Calculated properties

In experiments on CrB2 (P6/mmm), the ordered moment is 0.5 μB (hexagonal C32 (AlB2-type), single crystal, for Cr, neutron scattering). With LAK, we obtain for AlB2-type CrB₂ a density of states N(E) averaged over approximately E_F ± 0.2 eV of 0.300 states/eV per atom, a mean carrier speed at the Fermi energy of 4.389 10⁵ m/s, a DOS spin polarization near E_F of 54.86 % and a maximum site-projected spin moment of 2.319 μB.
With r2SCAN meta-GGA, we obtain for In4AlPSb4 (R3m) a cell volume per atom of 32.1 Å^3/atom.
With rSCAN, we obtain for BaPdZnAs₂ (I4̄m2, tetragonal) a density of states N(E) averaged over approximately E_F ± 0.2 eV of 0.502 states/eV per atom.
With MS2, we obtain for ScZrRuPt (F-43m) (+1% biaxial strain in the (001) plane) a density of states N(E) averaged over approximately E_F ± 0.2 eV of 0.679 states/eV per atom, a mean carrier speed at the Fermi energy of 4.534 10⁵ m/s and a mean biaxial stress (tension positive) of -0.352 GPa.